DFT results

## HgBr2 (P42/nmc)
GW (G₀W₀@PBE) results
theoretical Eg: 2.36 eV
expt.: HgBr2 (Cmc21): band gap 3.3 eV

## Zr2MoRu3Si3 (Amm2), ε_[100] = +2%, uniaxial
r2SCAN results
unit-cell parameter a: 3.795 Å
unit-cell edge length b: 10.89 Å
c-axis length: 6.655 Å
theoretical density: 8.043 g/cm³
mean nearest-neighbour (NN) spacing: 2.528 Å
shortest Si–X distance (X in the first shell): 2.410 Å